NiAl7 [I4/mmm, tetragonal] | MACE-MPA-0 (machine-learned potential) | bulk elastic modulus 98 GPa
MgTiO3 [P-1, triclinic], neutral oxygen-site vacancy (site 2 of 3), supercell size: 30 atoms, reference: pure elements | DFT-r2SCAN | formation energy E_f 6.83 eV
CdI2-type HfSe2, 2D sheet, layer count 5 | DFT (LDA) | calculated Eg (direct) 1.242 eV [measured: bulk HfSe2 (1T, P-3m1): smallest direct gap = 2.02 eV (reflectivity)]
ordered BaZr0.5Ti0.5O3 [Fm-3m, cubic], neutral oxygen-site vacancy (site 2 of 3), 30-atom simulation cell | DFT-PBEsol | largest local spin magnetic moment μ_spin 0.012 μB
half-Heusler MgNiBi [F-43m, cubic] | DFT-PBE | density of states N(E) averaged over approximately EF ± 0.2 eV 0.494 states/eV per atom | average Fermi velocity 6.507 10⁵ m/s
B1 MgS, neutral interstitial copper, magnesium-rich, 32 atoms/cell | DFT-PBE (remark: doubtful: it includes the strain energy of another functional's geometry) | formation energy E_f 3.87 eV
ZrMoS4 [P-6m2, hexagonal], (0001) biaxial strain, ε∥ = -1.6% | DFT (LDA) | density of states N(E) averaged over approximately EF ± 0.4 eV 0.198 states/eV per atom
ordered Mo0.5W0.5S2, 2D sheet | HSE06+D3(BJ)-ATM | calculated electronic band gap 2.32 eV
SnC [P6_3mc, hexagonal], neutral tin-site vacancy (site 2 of 2), 32-atom simulation cell | DFT-PBEsol | mean radial displacement of the defect's first coordination shell (positive outward) 0.207 angstrom | maximum host-atom displacement Δr_max 0.224 angstrom
Cd2ZnSTe2 [Cm, monoclinic], (010)-oriented surface, 8.8 Å thick layer | PBE0@PBE | calculated Eg (direct) 3.052 eV
β-MgCl2 [P-3m1, trigonal], magnesium-site silver, 1 out of 9 | DFT (LDA) | total spin magnetic moment of the cell 1 μB | largest local spin magnetic moment μ_spin 0.319 μB
Pb2ZrTiO6 [P4mm], Bi substituting for Pb, 1 in 6 | DFT-PBE (remark: doubtful) | total spin magnetic moment of the cell 0.000 μB | largest local spin magnetic moment μ_spin 0.000 μB
GaAl2AsSb2 [P3m1, trigonal], (11-20)-oriented surface, 6.4 Å thick layer | revPBE | ionization energy 4.84 eV
Pb3ZrHfTiO9 [Pm] | DFT-PBEsol | density 8.795 g/cm^3 | average nearest-neighbor distance ⟨dNN⟩ 2.062 angstrom | cell length a 5.857 angstrom | b-axis lattice constant 4.041 angstrom | cell length c 9.096 angstrom | lattice angle β of the conventional cell 108.2 deg
InGa5P5As [P3m1, trigonal], gallium-site titanium (site 4 of 5), doped with 5% titanium | RPBE | total spin magnetic moment of the cell 1 μB | largest local spin magnetic moment μ_spin 0.830 μB
ScGaIn2O6 [R3, rhombohedral] | DFT-PBEsol (remark: doubtful) | direction-averaged hole mass mh (harmonic mean) 1.862 mₑ